Simulation summary

DFT (LDA) predicts that Y2Ag2Se3S (space group Cm) has a ΔEf of -1.29 eV/atom.
DFT-HSE06 predicts that Ir2Cu (space group I4/mmm) has a ΔEf of 0.13 eV/atom.
DFT-PBEsol predicts that In4Te3 (space group R-3m) has a ΔEf of -0.25 eV/atom. Measurements on In4Te3 (Pnnm) find a formation enthalpy of -235.5 kJ/mol (powder, 298.15 K, bomb calorimetry of the reaction with Te to InTe).
SCAN predicts that HfNi5 (space group Cmmm) (remark: doubtful: it includes the strain energy of another functional's geometry) has a ΔEf of -0.28 eV/atom.
DFT (LDA) gives CoAgGaSe2S (space group P1) (remark: not the ground state; doubtful: it includes the strain energy of another functional's geometry) a ΔEf of -0.19 eV/atom.
vdW-DF-cx predicts that GaAl3N2Sb2 (space group P3m1) (remark: doubtful: it includes the strain energy of another functional's geometry) has a ΔEf of -0.35 eV/atom.
DFT-r2SCAN predicts that Ag2CdGeS3Se (space group Cm) has a ΔEf of -0.43 eV/atom.
DFT-PBEsol predicts that Sn2Si3C4Ge (space group R3m) has a ΔEf of 0.46 eV/atom.
SCAN predicts that MgZrIrTl (space group F-43m) has a ΔEf of -0.42 eV/atom.
DFT-PBEsol gives InRh2Si (space group P4/mmm) a ΔEf of -0.67 eV/atom.
DFT-HSE06 predicts that PtPd (space group P-6m2) (remark: doubtful: it includes the strain energy of another functional's geometry) has a ΔEf of 0.01 eV/atom.
r²SCAN+rVV10 gives CaTi2O5 (space group C2) a ΔEf of -3.42 eV/atom.